Formula  Symmetry  System  Method  Remark  Magnetization M [Bohr magnetons per atom]  lab value
LaFe3Sn2  #191  on the lattice of LaRu3Sn2  WC  -  1.1  -
FeCoSi  P-3m1  -  PBE  -  1.0  -
IrCo2  #15  -2.25% biaxial strain in the (001) plane, other dimensions held  PBE  doubtful  1.0  -
HgCr2S4  Fd-3m  -3% uniaxial strain along [001]  PBEsol  -  0.9  unstrained HgCr2S4 (Fd-3m): saturation moment per atom = 0.8571 μB (2 K, SQUID magnetometry)